## tetragonal InSc2YN4 [#119], Ca_Y defect, 1/4 substitution
DFT (PBEsol) results
substitution energy: 2.6 eV

## monoclinic Ge3Si3N8 [#6], B_Si defect (site 1 of 3), 1/6 substitution
DFT (PBEsol) results
lattice constant a: 7.772 Å
lattice constant b: 2.967 Å
lattice constant c: 7.770 Å
mean distance from the doped site to its 4 nearest neighbours: 1.631 Å
change in volume per atom: -2.275 %

## trigonal Fe2Mn (0001) surface [#164], 7.1-Å-thick slab
DFT (PBE) results
remark: doubtful: it includes the strain energy of another functional's geometry
surface energy: 3.0 J/m2

## monoclinic CrCoSi2 (100) surface [#4], 9.1-Å-thick slab
DFT (PBE) results
density of states within about 0.2 eV of the Fermi level: 0.771 states/eV per atom
spin polarisation near the Fermi level: 15.63 %
largest spin moment on one atom: 1.411 μB

## wurtzite ZnS (11-20) surface [#186], 5.8-Å-thick slab
HSE06@PBE results
calculated smallest direct gap: 3.922 eV
experiment: bulk ZnS (2H, P63mc): band gap = 3.91 eV (2 K, gap at Gamma)

## TiNbSi4 [P21/m], (010) surface, 7.1 Å film
r²SCAN+rVV10 results
remark: doubtful: it includes the strain energy of another functional's geometry
surface energy: 1.8 J/m2

## Cd3Zn2S5 [Cm], (010) surface, 5.9 Å film
DFT (PBEsol) results
ionization potential: 5.9 eV

## Co, (001) film, about 10 Å thick, with Ir for the outermost Co
rVV10 results
work function: 5.6 eV

## monoclinic SnGeTe2 [#6]
DFT (PBEsol) results
lattice constant a: 4.326 Å
lattice constant b: 12.93 Å
lattice constant c: 6.170 Å

## trigonal Ga6PN5 [#157]
MACE-MPA-0 (machine-learned potential) results
shear modulus (Hill average): 70.48 GPa
Young's modulus (Hill average): 175.5 GPa
highest zone-centre vibration of the computed cell: 524.7 cm⁻¹
energy of mixing from GaN and GaP in the P63mc structure: 152.4 meV/atom
Poisson's ratio (Hill average): 0.245
Vickers hardness (empirical estimate): 10.64 GPa

## beta-Sn3N4
LAK results
calculated smallest direct gap: 0.570 eV
experiment: Sn3N4 (Fd-3m): band gap = 1.6 eV (powder, soft X-ray absorption and emission spectroscopy)

## trigonal Zr2Hf2CN3 (11-20) surface [#164], 4.7-Å-thick slab
DFT-LDA results
density of states within about 0.2 eV of the Fermi level: 0.705 states/eV per atom

## rocksalt MgS (001) surface [#225], 12.9-Å-thick slab
DFT (PBEsol) results
mean distance to the nearest neighbour: 2.551 Å
distance between the film's outermost nuclei: 10.51 Å
shortest distance between two atoms: 2.495 Å

## H-phase AlTi2N (11-20) surface, 4.5-Å-thick slab
DFT-LDA results
density of states within about 0.2 eV of the Fermi level: 0.631 states/eV per atom

## monoclinic ZnCdBe2Te4 [#8]
revPBE+D3 results
calculated band gap: 2.1 eV

## hexagonal W2NbCN2 [#187], v_W[0] defect, supercell size: 24 atoms
DFT (PBE) results
density of states within about 0.4 eV of the Fermi level: 0.236 states/eV per atom

## CoAl4 [R-3m], Mn substituting for Co, 25% Mn
DFT (PBE) results
density of states within about 0.4 eV of the Fermi level: 0.513 states/eV per atom
spin polarisation near the Fermi level: -11.86 %
net spin moment of the cell: 4.377 μB
largest spin moment on one atom: 2.759 μB

## W (110) surface, 13.4-Å-thick slab
RPBE results
calculated band gap: 0.0 eV
experiment: bulk W (Im-3m): band gap = 0 eV (a metal, no gap)

## ZnV2O6 [C2], Mo substituting for V, 1 in 8
DFT (r2SCAN) results
net spin moment of the cell: 1 μB
largest spin moment on one atom: 0.306 μB

## monoclinic Ga2In3P3As2 [#8]
DFT (r2SCAN) results
calculated smallest direct gap: 0.603 eV

## Pd (111) surface, 8.9-Å-thick slab
PW91 results
remark: doubtful: it includes the strain energy of another functional's geometry
surface energy: 1.3 J/m2
experiment: Pd (fcc, Fm-3m): mean surface energy = 2.1 J/m²

## SnGeS2 [Pmc21]
DFT (PBEsol) results
electron effective mass: 0.31 m_e

## Sb2S3, I substituting for S (6-fold site) in a sheet, under -0.5% of biaxial strain in its plane, 16.7% I
HSEsol results
calculated widest gap near the Fermi level: 0.548 eV
calculated gap between filled and empty levels: 0.000 eV

## rhombohedral Al2AsSb (11-20) surface [#160], 12.7-Å-thick slab
DFT (PBE) results
calculated smallest direct gap: 1.200 eV